Simulation summary

CuInS2 (space group R-3m) / PBE / second-order elastic constant C33: 199.5 GPa / second-order elastic constant C44: 4.55 GPa / Poisson's ratio from the Hill-averaged bulk and shear moduli: 0.392
BN (space group P-6m2) / r²SCAN (remark: doubtful) / directionally averaged hole effective mass (harmonic mean): 0.952 m0
Ti2RuCu (space group P4/mmm, #123) / LDA (remark: without LO-TO splitting) / ω_max(Γ): 328 cm-1
ordered KI0.25Cl0.75 (space group Pm-3m, #221) / PBE / ⟨ε_∞⟩: 2.401 / directionally averaged long-wavelength refractive index: 1.550 / signed birefringence (n_ε − n_ω): 0.000
Pt2Cu3 (space group P-3m1, #164) / PBEsol / V/N: 15 Å3/atom
AlBPSb (space group P3m1) / PBEsol / S-wave velocity of the polycrystalline material: 3.780 km s⁻¹ / Θ_D (elastic): 465.1 K
perovskite KMgF3 (space group Pm-3m) / r²SCAN / V/N: 13 Å3/atom; vs experiment: volume 12.67 Å³/atom (diffraction)
AgAl3 (space group Pm-3m, #221) / PET-OMAD-S (machine-learned potential) / longitudinal sound velocity v_l (polycrystalline): 5.309 km s⁻¹ / S-wave velocity of the polycrystalline material: 2.630 km s⁻¹ / Θ_D (elastic): 346.3 K